First-principles data

Calculations on C2GeSi2 in R3m with rev-vdW-DF2 yield a V/N of 12.7 Å3/atom. Calculations on zincblende gallium(III) nitride in F-43m with GGA-PBE (remark: without LO-TO splitting) yield an ω_max(Γ) of 513 cm-1. Experiment gives it a highest zone-centre phonon of 552 cm⁻¹.